Simulation summary

Within DD-PBE0, monoclinic Ga4B3P7 (Cm) is found to have a theoretical maximum gap around the Fermi energy of 1.200 eV and a theoretical electronic gap between occupied and empty levels of 1.200 eV.
monoclinic Ca2LaTaO6 (C2/m) was studied in PBEsol (remark: without LO-TO splitting), where its highest Γ-point phonon frequency equals 762 cm-1.
Within HSE06, a (0 1 0)-oriented monoclinic CuBiO2 surface (C2/m) (3.6 Å thick layer) is found to have an E_vac − E_CBM of 2.72 eV.
Within LDA, As incorporated on the Sn sublattice in hexagonal GeSi2C2Sn (P63mc) (sublattice concentration 1/8) is found to have a N(E) within ~0.4 eV of E_F of 0.161 states/eV per atom.
Within PBEsol, tetragonal Mg3Y2Sc (P4/mmm) is found to have a V/N of 25.3 A^3/atom.
Within BEEF-vdW, Sc4Co3Ga (P4/mmm) is found to have a N(E) within ~0.4 eV of E_F of 0.505 states/eV per atom, a spin polarisation near the Fermi level of 17.60 % and a maximum local spin moment of 0.594 μ_B.
Within HSE12, the (100) surface of rutile MgF2 (P42/mnm) (13.9 Å film) is found to have a theoretical band gap E_g of 9.36 eV. As measured, bulk MgF2 (P42/mnm) has a band gap of 12.4 eV (reflectance).
A nanosheet of monoclinic TaSn3S2Se6 (P2/m) (1L) was studied in LDA, where its N(E) within ~0.2 eV of E_F equals 0.158 states/eV per atom.
Within LDA, a neutral O interstitial in Mg8In (I4/mmm) (27-atom cell, Mg-rich) (remark: doubtful: it includes the strain energy of another functional's geometry) is found to have an energy of formation of -4.65 eV.
Within PBEsol, rhombohedral Ra2AsI (R-3m) (remark: doubtful) is found to have a hole effective mass m_h* harmonically averaged over directions of 1.120 mₑ.
Cs2AgVS4 (Fddd) was studied in PET-OMAD-S+D3(BJ) (machine-learned potential), where its V/N equals 27.5 A^3/atom. In the lab, it shows a volume of 30.87 Å³/atom (diffraction).
Within r2SCAN, a (11-20)-oriented rhombohedral Ta3Ru4Al surface (R-3m) (10.9 Å thick layer) is found to have a N(E) within ~0.2 eV of E_F of 0.473 states/eV per atom.
Within PBEsol, orthorhombic VCr3Fe5 (Imm2) is found to have a theoretical band gap E_g of 0.00 eV.
A neutral vacancy on the In sublattice in trigonal YInSe3 (P3m1) (35 atoms/cell) was studied in M05-2X (remark: doubtful), where its theoretical maximum gap around the Fermi energy equals 2.405 eV, its total spin moment m_s of the cell equals 1 μ_B and its maximum local spin moment equals 0.092 μ_B.
Within PBEsol, Cd2Al7GeAs8S2 (Pm) (close pair) is found to have a theoretical electronic gap between occupied and empty levels of 0.000 eV.
Within PBEsol+D3, a neutral vacancy on the N sublattice (next to 3 Ge and 1 Zn) in rhombohedral ZnGeN2 (R3m) (28 atoms per supercell, pure elements as reference) (remark: doubtful: it includes the strain energy of another functional's geometry) is found to have an energy of formation of 3.00 eV.
Within PBEsol, Cu substituting for Rh (next to 3 Cr and 9 Rh) in CrRh3 (P-6m2) (1 in 27) is found to have a N(E) within ~0.4 eV of E_F of 1.116 states/eV per atom.
The (100) surface of Cs2RhF4Cl2 (I4/mmm) (13.8 Å film) was studied in r2SCAN, where its E_vac − E_CBM equals 6.28 eV.
Within PBEsol0, orthorhombic Ga3P2As (Pmn21) is found to have a theoretical maximum gap around the Fermi energy of 2.622 eV and a theoretical electronic gap between occupied and empty levels of 2.622 eV.
orthorhombic CoNiRu2Cu3 (Imm2) was studied in PET-OMat-S (machine-learned potential), where its E_form equals 0.22 eV per atom.
Fe2Si7GeAs3P5 (P1) was studied in r2SCAN, where its average nearest-neighbor distance around Ge (CN = 4) equals 2.339 angstrom.
Hg incorporated on the Cu sublattice in wurtz-stannite MgCu2SiSe4 (sublattice concentration 1/8) was studied in HSE06, where its theoretical electronic gap between occupied and empty levels equals 0.000 eV.
Hf incorporated on the Sc sublattice in tetragonal ScCu5Sn2 (P4/mmm) (sublattice concentration 1/4) was studied in vdW-DF2, where its N(E) within ~0.4 eV of E_F equals 0.313 states/eV per atom.
Within PET-OMAD-S (machine-learned potential), orthorhombic AlIn2Sb3 (Imm2) is found to have an E_form of 0.02 eV per atom.
Within r2SCAN, hexagonal Hf2Si (P-62m) is found to have a unit-cell edge length a of 7.262 angstrom, a lattice parameter c of 3.716 angstrom, a ρ_calc of 11.30 g/cc, an average nearest-neighbor distance ⟨d_NN⟩ of 2.740 angstrom and a minimum interatomic distance of 2.627 angstrom. Experimentally, Hf2Si (tetragonal, I4/mcm) has a density of 11.7 g/cm³ (calculated from lattice constants).
Neutral antisite vanadium on the Ag sublattice in monoclinic SrAgVTe3 (P21/m) (24 atoms/cell) was studied in PBEsol, where its N(E) within ~0.4 eV of E_F equals 0.493 states/eV per atom, its spin polarisation near the Fermi level equals 88.57 %, its total spin moment m_s of the cell equals 12 μ_B and its maximum local spin moment equals 2.304 μ_B.
Within PBEsol, a (1 0 0)-oriented monoclinic Li2MnTeO6 surface (C2) (9.5 Å thick layer) is found to have a maximum local spin moment of 2.456 μ_B.
orthorhombic MnFePd2Ni4 (Pmm2) was studied in r2SCAN, where its unit-cell edge length a equals 3.646 angstrom, its b-axis length equals 3.673 angstrom and its lattice parameter c equals 7.324 angstrom.
Within PBEsol, a (11-20)-oriented monoclinic PtPd2Au surface (C2/m) (5.6 Å thick layer) is found to have a γ_surf of 1.93 J/m².
monoclinic Ge3Si2C (Cm) was studied in HSE06 (remark: doubtful: it includes the strain energy of another functional's geometry), where its E_form equals 0.28 eV per atom.
A (110) thin film of PtAl (~9 Å thick, outermost Al replaced by In) was studied in PBEsol, where its workfunction equals 4.06 eV.
Within HSE06, a (0 1 0)-oriented monoclinic SrCuBiS3 surface (P21/m) (3.9 Å thick layer) is found to have an E_vac − E_CBM of 2.69 eV.